Calculated properties

Compound; Space group; Case; observed; Functional; Remark; Theoretical energy band gap [eV]
Zn4SeTe2S; Cm; +1.6% uniaxial strain along [001], other dimensions held; -; DSH; -; 2.05
cubic titanium dioxide; Fm-3m, cubic; -; TiO2 (anatase, I41/amd): band gap = 3.2 eV (bulk); r²SCAN+SOC; -; 1.54
Zr3S2Te2Se2; P1, triclinic; P1-ordered, unlike-pair fraction 67%; -; HSE06+D3(BJ); -; 0.64
NiCuRb2F6; Fm-3m, cubic; -; -; r2SCAN meta-GGA; -; 0.00
ZrPtNi3Pd; Cm; Cm order with 33% unlike pairs; -; BEEF-vdW; -; 0.00
RuPrBa2O6; P4/mmm, tetragonal; -; -; HSE06 hybrid DFT; -; 0.00
Ag2SiSeTe2; Cmc2_1, orthorhombic; -; -; r2SCAN meta-GGA; -; 0.62
GaCuHf; P-62m, hexagonal; -; -; HSE06 hybrid DFT; -; 0.00
rhombohedral TaBiBa2O6; -; -; TaBiBa2O6 (R-3): band gap = 3.2 eV (film, 40 nm, optical absorption); mTASK; doubtful: the cell's symmetry or starting geometry may have kept it from a lower structure; 3.52
W3Si2; P4/mbm, tetragonal; (001) in-plane biaxial strain of +2%; -; HISS+SOC; -; 0.00
NiAg2Cu2Ir2; P1; Cm order with 46% unlike pairs; -; HSE06 hybrid DFT; -; 0.00
TiZr3O8; P-43m, cubic; -; -; LAK; -; 3.94